First-principles data

We ran PBEsol0+SOC on tetragonal PtS ([100] axis strained uniaxially by -1%) and found that its average volume per atom is 18 Å³ per atom. In the lab, unstrained PtS (P42/mmc) shows a volume of 18.36 Å³/atom (diffraction).

We ran AM05 on ZrPdAuSn in F-43m and found that its average volume per atom is 18 Å³ per atom.

We ran MS0 on Ge in #166 and found that its average volume per atom is 19 Å³ per atom. As measured, Ge (Fd-3m) has a volume of 22.64 Å³/atom (298 K, diffraction).

We ran DFT (PBEsol) on Gd3GaO in Pm-3m (remark: not the ground state) and found that its average volume per atom is 21 Å³ per atom.

We ran DFT (PBEsol) on Cs2Li2PtO4 in C2/m and found that its average volume per atom is 14 Å³ per atom.

We ran MEAM (force field) on D022 VPd3 in I4/mmm (+1% biaxial strain in the (001) plane) and found that its average volume per atom is 15 Å³ per atom. Measurements on unstrained VPd3 (I4/mmm) find a volume of 14.34 Å³/atom (diffraction).

When AlCo2La2Si in #99 is calculated with HSE06 hybrid DFT, the average volume per atom is 21 Å³ per atom.

When Ti2MoIr in Fm-3m is calculated with DFT-LDA, the average volume per atom is 14 Å³ per atom.

We ran HSE12s on Mo5Ta in #10 and found that its average volume per atom is 16 Å³ per atom.

We ran MACE-MPA-0 (machine-learned potential) on Rh2Ir2RuCuW2 in #21 and found that its average volume per atom is 14 Å³ per atom.

We ran HSE06 hybrid DFT on Cu3Au-type Ni3Pt (remark: doubtful: the run may have ended in a false, metastable or unconverged electronic or spin state) and found that its average volume per atom is 13 Å³ per atom.

When CdBr2 in #156 is calculated with rVV10, the average volume per atom is 29 Å³ per atom.

When Ta8Ga in I4/mmm is calculated with r2SCAN+SOC, the average volume per atom is 18 Å³ per atom.

When MoSrO4 in #15 is calculated with DFT (PBEsol) (remark: doubtful: it relaxed to a cell whose proportions differ from the given one's by over 8%), the average volume per atom is 14 Å³ per atom. Measurements on MoSrO4 (I41/a) find a volume of 14.71 Å³/atom (diffraction).

When Ru2YP2 in #69 is calculated with r2SCAN+rVV10, the average volume per atom is 15 Å³ per atom.

We ran r2SCAN meta-GGA on Ti8Mo2CuNi in I4/mmm and found that its average volume per atom is 15 Å³ per atom.